Simulation summary

At the r2SCAN meta-GGA level, Hf₃Tc₂Pd in P4/mmm, No. 123 shows a volume of 17.5 Å³/atom. According to RPBE, Y₇In₃N₂(010) surface in Cmmm, No. 65 has an adsorption energy of N by RPBE of -0.98 eV. In experiments on Ga2TeSe2 (I41md), the volume is 28.26 Å³/atom (diffraction). At the r2SCAN meta-GGA level, Ga₂TeSe₂ in Cc, No. 9 shows a volume of 27.3 Å³/atom. According to r2SCAN meta-GGA, HfZrN₂ in R3̄m, No. 166 has an elongation of the equilibrium shape of 1, a flatness of the equilibrium shape of 1, a share of the equilibrium shape on its main form of face of 99 %, a mean surface energy of the equilibrium shape of 1.623 J/m² and a formation energy of a 5 nm particle of -1.742 eV per atom. At the GGA-PBEsol level, V5Se4 in I4/m shows a shear modulus of 72 GPa and a Young's modulus of 181 GPa. According to r2SCAN meta-GGA, a neutral vacancy on the germanium sublattice (V_Ge) in GeO in P2₁2₁2₁, No. 19 (Ge-rich conditions) has a formation energy of 1.88 eV. At the r2SCAN meta-GGA level, CuF in Fm3̄m, No. 225 (remark: the magnetic order is undecided) shows a largest atomic moment of 0.06 μB, a magnetisation of 0.03 T, a size of the spin polarisation at Fermi level of 85 % and a lead of parallel spins over the best other order of 1.4 meV per magnetic atom. According to r²SCAN+D4, Sb2TeSe2 in R3m has a shear modulus of 19 GPa and a Young's modulus of 48 GPa. According to r2SCAN meta-GGA, LaFe₂Ge₂ in I4/mmm, No. 139 has a volume of 18.3 Å³/atom. At the r²SCAN+U+rVV10 level, SmCrTeO₆ in P3̄1c, No. 163 (remark: 4f moments left out) shows a largest atomic moment of 2.42 μB, a magnetisation of 0.00 T and a lead of parallel spins over the best other order of -5 meV per magnetic atom. Experiment gives Ti2Ga (P63/mmc) a volume of 16.15 Å³/atom (diffraction). According to revTPSS, Ti₂Ga in P6₃/mmc, No. 194 has a volume of 15.7 Å³/atom. At the r2SCAN meta-GGA level, CaV₃O₈ in P2₁/m, No. 11 shows a shear modulus of 47 GPa and a Young's modulus of 118 GPa.